Calculated properties

Within GGA-PBE, AlGa₄PN₄ (Imm2) is found to have a volumetric mass density of 4.975 g/cm3, a mean nearest-neighbor separation of 1.992 Å, an a-axis lattice constant of 3.338 Å, a b of 16.74 Å, a unit-cell parameter c of 4.693 Å and a mean P–neighbor distance (4 nearest neighbors) of 2.283 Å. In the lab, AuRb3O (Pm-3m) shows a = 5.501 Å (X-ray diffraction). Within GGA-PBEsol, cubic antiperovskite AuRb₃O is found to have a volumetric mass density of 4.766 g/cm3, a mean nearest-neighbor separation of 2.961 Å, an a-axis lattice constant of 5.469 Å and a mean Rb–neighbor distance (2 nearest neighbors) of 2.734 Å. Within GGA-PBEsol, InAl₅SbAs₄P (Cm) is found to have a volumetric mass density of 4.027 g/cm3, a mean nearest-neighbor separation of 2.450 Å, an a-axis lattice constant of 7.043 Å, a b of 12.24 Å, a unit-cell parameter c of 6.719 Å and a β (conventional cell) of 90.16 deg. Within GGA-PBEsol, SnZrGeSiO₈ (I-4) is found to have a volumetric mass density of 5.992 g/cm3, a mean nearest-neighbor separation of 1.788 Å, an a-axis lattice constant of 4.772 Å, a unit-cell parameter c of 10.68 Å, a mean Zr–neighbor distance (8 nearest neighbors) of 2.194 Å and a mean Sn–neighbor distance (8 nearest neighbors) of 2.213 Å. Within GGA-PBEsol, SiGe₂N₄ (Imma) is found to have a volumetric mass density of 5.809 g/cm3, a mean nearest-neighbor separation of 1.895 Å, an a-axis lattice constant of 5.687 Å, a b of 5.715 Å, a unit-cell parameter c of 8.070 Å and a mean Si–neighbor distance (4 nearest neighbors) of 1.904 Å. ordered Sc₀.₂₅In₀.₂₅Ga₀.₅N (Imma) was studied in GGA-PBEsol, where its volumetric mass density equals 6.921 g/cm3, its mean nearest-neighbor separation equals 2.157 Å, its a-axis lattice constant equals 6.195 Å, its b equals 6.272 Å, its unit-cell parameter c equals 8.774 Å and its mean Ga–neighbor distance (6 nearest neighbors) equals 2.149 Å. InSr₃N₃ (P6₃/m) was studied in GGA-PBEsol, where its volumetric mass density equals 4.981 g/cm3, its mean nearest-neighbor separation equals 2.318 Å, its a-axis lattice constant equals 7.734 Å, its unit-cell parameter c equals 5.402 Å and its mean In–neighbor distance (3 nearest neighbors) equals 2.113 Å. Within GGA-PBEsol, YSiGeTaO₈ (I-4) is found to have a volumetric mass density of 6.738 g/cm3, a mean nearest-neighbor separation of 1.790 Å, an a-axis lattice constant of 4.806 Å, a unit-cell parameter c of 10.64 Å and a mean Si–neighbor distance (4 nearest neighbors) of 1.665 Å.